{"formula": "Au₂AgZn", "sg": "No. 123", "xc": "HISS", "average volume per atom [Å³ per atom]": 16.6}
{"formula": "GaAl3SbAs3", "sg": "R3m", "case": "-2.4% uniaxial strain along [1-100]", "xc": "GFN1-xTB (tight binding)", "average volume per atom [Å³ per atom]": 22.9}
{"formula": "B20 RuGe", "sg": "P213", "case": "+0.5% uniaxial strain along [110]", "xc": "DFT-r2SCAN", "theoretical minimum direct band gap [eV]": 0.297, "experiment": "unstrained RuGe (B20 cubic, P213): band gap = 0.15 eV (ceramic, electrical resistivity)"}
{"formula": "Cu₂IrGa", "sg": "No. 123", "xc": "PET-OMAD-S (machine-learned potential)", "remark": "without LO-TO splitting", "highest optical phonon frequency at Γ [cm^-1]": 237}